compound & symmetry & system & method & remark & result & expt. \\
\hline
Cu$_{2}$GeSSe$_{2}$ & Cmc2$_{1}$ & -1.2% (010) biaxial strain & GGA-PBEsol & doubtful: the gap is so narrow that the bands may be crossed or inverted & theoretical lowest direct band-gap energy E$_{dir}$ 0.143 eV & - \\
CdZn$_{2}$STe$_{2}$ & Imm2 & - & GW (G0W0@PBE) & - & theoretical electronic band gap 1.57 eV & - \\
SnPbScI7 & Cm & - & GGA-PBEsol & doubtful & electron band mass 1.02 m_e & - \\
strontium calcium zinc telluride (SrCaZnTe$_{3}$) & Cmcm & - & HISS & - & V/N 32.2 Å3/atom & - \\
Ti-Ag-In compound TiAg$_{2}$In & P4mm & - & GGA-PBEsol & - & formation enthalpy -0.05 eV/atom & - \\
tetragonal WO3 & P4/ncc & - & rev-vdW-DF2 & - & formation enthalpy -2.29 eV/atom & WO3 (P21/c): formation enthalpy -200.84 kcal/mol, or -2.1773 eV/atom (298 K) \\
yttrium gallium germanide (YGa$_{2}$Ge$_{2}$) & P$\bar{3}$m1 & cell parameters taken from YAl$_{2}$Ge$_{2}$ & HSE & - & theoretical electronic band gap 0.00 eV & - \\
yttrium nickel germanide (YNi$_{2}$Ge) & R$\bar{3}$m & - & HSE & - & lowest q = 0 optical phonon frequency ν$_{opt}$ (minus sign if imaginary) 106.7 1/cm & - \\
FeAu3 & I4/mmm & - & LDA & - & magnetic moment 0.78 μB/atom & FeAu3 (alloy, Fm-3m): saturation moment per atom 0.725 μB \\
H4CrO2Br2 & C2/m & - & GGA-PBEsol & - & magnetic moment 0.44 μB/atom & - \\
strontium magnesium arsenide (SrMg$_{2}$As$_{2}$) & P$\bar{3}$m1 & uniaxially strained by +4.5% along [0001] & B3LYP & - & theoretical electronic band gap 2.58 eV & - \\
ordered In$_{0.5}$Al$_{0.25}$Ga$_{0.25}$S & P1 & - & GGA-PBEsol & - & formation enthalpy -0.66 eV/atom & - \\
tungsten vanadium tantalum carbide (WV$_{2}$TaC$_{4}$) & Pmm2 & - & HSE & - & theoretical electronic band gap 0.00 eV & - \\
Cd2GeS4 & I-4 & - & GGA-PBEsol & - & stiffness matrix element C33 41.83 GPa; stiffness matrix element C44 22.40 GPa; ν (Hill average) 0.273; speed of sound (longitudinal, polycrystalline) 3.705 km/s; polycrystalline transverse sound velocity 2.070 km/s; Θ$_{D}$ (elastic) 241.2 K & - \\
Zn-La compound ZnLa$_{2}$ & P4/mmm & - & GGA-PBEsol & - & DOS near E$_{F}$ (about ±0.2 eV) 1.194 states/eV per atom; isotropic shear modulus μ (Hill approximation) 23.46 GPa; E$_{VRH}$ 58.21 GPa; stiffness matrix element C11 64.05 GPa; stiffness matrix element C12 21.37 GPa; stiffness matrix element C13 29.51 GPa & - \\
Cu$_{2}$HgSiS$_{4}$ & Pc & +3% shear, axes [001] and [010] & HSE & - & theoretical electronic band gap 1.95 eV & - \\
YNi3Al2 & Cmmm & on the lattice of YNi3Ga2 & GGA-PBEsol & - & electron-phonon resistivity at 300 K 15.7 micro-ohm cm & - \\
ordered ZnS$_{0.2}$Se$_{0.8}$ & I$\bar{4}$ & - & Stillinger-Weber (force field) & without LO-TO splitting & highest-frequency Γ mode without LO–TO splitting 426 1/cm & - \\
Rh-Al-In compound Rh$_{3}$Al$_{2}$In & P4/mmm & - & HSE & doubtful: it includes the strain energy of another functional's geometry & formation enthalpy -1.11 eV/atom & - \\
Ca3STe2 & P-3m1 & on the lattice of Sr3STe2 & AM05 & - & theoretical electronic band gap 1.77 eV & - \\
rhombohedral BaTiO$_{3}$ & - & +2.4% (0001) biaxial strain & PET-OMAD-S (machine-learned potential) & - & V/N 13.3 Å3/atom & unstrained BaTiO3 (R3m): volume 12.84 Å³/atom (diffraction) \\
W$_{3}$S$_{8}$O & Cmmm & - & r²SCAN-L & - & theoretical electronic band gap 0.00 eV & - \\
Al$_{3}$PSb$_{2}$ & P3m1 & uniaxially strained by -0.8% along [0001] & GGA-PBEsol & - & E(ε) − E(0) 0.579 meV per atom; uniaxial normal stress (compression negative) -0.850 GPa & - \\
FeSi-type RuSi & - & uniaxially strained by +1.5% along [001] & CHGNet 0.3.0 (machine-learned potential) & - & V/N 13.1 Å3/atom & - \\
Co-Ga-Al compound CoGaAl$_{2}$ & Cmcm & - & r²SCAN & - & DOS near E$_{F}$ (about ±0.2 eV) 0.364 states/eV per atom & - \\
Al$_{4}$N$_{3}$As & Pmm2 & - & GGA-PBEsol & - & lowest q = 0 optical phonon frequency ν$_{opt}$ (minus sign if imaginary) 126.7 1/cm & - \\
Si$_{2}$Se$_{2}$SO & C2 & - & AFQMC & - & cohesive energy 4.525 eV/atom & - \\
MgTiN2 & Pmmn & - & r²SCAN & doubtful & electron band mass 0.43 m_e & - \\
Hf2ZrAu3Ag3Zn3 & Imm2 & - & r²SCAN & - & mean nearest-neighbour (NN) distance of zirconium for a coordination number of 8 2.851 Å & - \\
In$_{3}$Al$_{2}$SbTe$_{6}$ & C2/m & - & SevenNet-0 (machine-learned potential) & - & polycrystalline transverse sound velocity 1.615 km/s; Θ$_{D}$ (elastic) 171.0 K & - \\
GaAlBAs$_{3}$ & P3m1 & - & PBEsol+SOC & - & theoretical lowest direct band-gap energy E$_{dir}$ 0.180 eV & - \\
B2 RhAl & Pm$\bar{3}$m & - & HSE & without LO-TO splitting & highest-frequency Γ mode without LO–TO splitting 284 1/cm & - \\